Simulation summary

crystal; symmetry; system; functional; atomic volume [Å³/atom]; lab value
LuInCl6; C2/c; -; rev-vdW-DF2; 27.4; -
AlNaSe2; I-42d; ε_[110] = -0.8%, uniaxial; GGA-PBEsol; 25.8; unstrained AlNaSe2 (C2/c): volume 24.88 Å³/atom (diffraction)
Pt5Nb3; P4/mmm; -; HSE; 15.8; -
Cu2Pt3Ba; P6/mmm; ε_[0001] = +2.4%, uniaxial; HSE; 18.4; -
Zn2Cd2MgO5; Cm; -; PET-OMat-S (machine-learned potential); 14.0; -
wurtzite zinc telluride; P63mc; ε_[11-20] = +2%, uniaxial; r²SCAN; 28.8; unstrained ZnTe (P63mc): volume 27.59 Å³/atom (diffraction)
Nb3Al4C6; R-3m; -; PET-OMAD-S (machine-learned potential); 11.2; -
In2Se; P63/mmc; -; SevenNet-0 (machine-learned potential); 27.9; -